| formula | space group | case | experiment | theory | remark | result |
|---|---|---|---|---|---|---|
| Pb2MnReO6 | Fm-3m | - | - | r2SCAN-L | - | magnetization M 0.46 μB/atom |
| bismuth diselenide | Ibam | - | - | r²SCAN | - | density of states within about 0.4 eV of the Fermi energy 0.231 states/eV per atom |
| AlB2 | P6/mmm | +1% uniaxial strain along [11-20] | - | v2-sregTM | - | calculated electronic band gap 0.00 eV |
| SnSSe | Pm | - | - | r2SCAN+rVV10 | - | average volume per atom 24.7 A^3/atom |
| CsCdInP2 | C2/m | - | - | PET-MAD-S 1.6 (machine-learned potential) | without LO-TO splitting | maximum zone-center phonon frequency (no LO-TO splitting) 336 cm⁻¹ |
| LaInS2 | R-3m | at 1.5 GPa | - | PBEsol | - | reciprocal of the direction-averaged inverse hole effective mass 0.332 m_0 |
| CaYLi2Ga2 | P-3m1 | - | - | LDA | - | density of states within about 0.2 eV of the Fermi energy 0.724 states/eV per atom |
| Tl2Al3P3S3 | Pmm2 | - | - | HSE06 | - | calculated electronic band gap 1.65 eV |
| Ge5SSe5Te4 | P3m1 | - | - | PET-MAD-S 1.6 (machine-learned potential) | doubtful: it includes the strain energy of another functional's geometry | ΔHf -0.03 eV/atom |
| Ba4Hf3O10 | I4/mmm | - | - | mTASK | doubtful | reciprocal of the direction-averaged inverse hole effective mass 1.539 m_0 |
| anti-La2O3-type magnesium nitride | - | +3% biaxial strain in the (11-20) plane, other dimensions held | unstrained Mg3N2 (Ia-3): band gap = 2.8 eV | r2SCANh | - | calculated electronic band gap 2.57 eV |
| BaV3O8 | C2/m | on the lattice of CaV3O8 | - | PBEsol+DMFT | - | maximum dynamically screened moment of a d shell in the paramagnetic state 0.901 μB; max. instantaneous d moment 1.529 μB |
| W3S2Se4 | P3m1 | +1% uniaxial strain along [11-20] | - | HLE16 | - | me* 0.53 m_0 |
| SrNiS2O | Cmcm | - | - | r2SCAN+rVV10 | - | ΔHf -1.37 eV/atom |
| CaRuO4 | I41/amd | -2% biaxial strain in the (001) plane | - | MACE-MPA-0 (machine-learned potential) | - | average volume per atom 15.0 A^3/atom |
| MgZn2Se3 | I-4m2 | - | - | r²SCAN | doubtful: it includes the strain energy of another functional's geometry | ΔHf -1.04 eV/atom |
| La2FeCdO6 | R-3 | - | - | PBEsol | doubtful | average volume per atom 12.6 A^3/atom |
| Sc4PtAg2Ga | R-3m | - | - | r2SCAN+rVV10 | - | average volume per atom 18.8 A^3/atom |
| Nb4Co3Ni | Amm2 | - | - | HSE12s | - | calculated electronic band gap 0.00 eV |
| Mn5Ge | R32 | - | - | r²SCAN | not the ground state; doubtful | second-order elastic constant C44 70.70 GPa; polycrystalline Poisson's ratio ν (Hill average) 0.209; polycrystalline P-wave velocity 4.863 km/s; polycrystalline shear wave velocity 2.950 km/s; Debye temperature from elastic constants 397.2 K |
| Zr3InN2 | P63/mmc | at 4 GPa | - | r²SCAN | - | a 3.234 Å; c-axis length 20.23 Å; calculated density 7.548 g/cm3; average nearest-neighbor distance 2.409 Å; shortest Zr–X distance (X in the first shell) 2.273 Å; maximum first-shell Zr–neighbour separation r_max 2.279 Å |
| MgNiPtIn | P4/mmm | - | - | SevenNet-0 (machine-learned potential) | - | G_VRH 29.43 GPa; Young's modulus E in the Hill approximation 81.94 GPa; second-order elastic constant C11 159.5 GPa; second-order elastic constant C12 88.58 GPa; second-order elastic constant C13 126.0 GPa; second-order elastic constant C33 165.6 GPa |
| Pb3Zn3SeTe5 | Cm | - | - | r²SCAN | doubtful: it includes the strain energy of another functional's geometry | ΔHf -0.44 eV/atom |
| titania | P63/mmc | at 4 GPa | - | PBEsol | - | ΔV/V -3.797 % |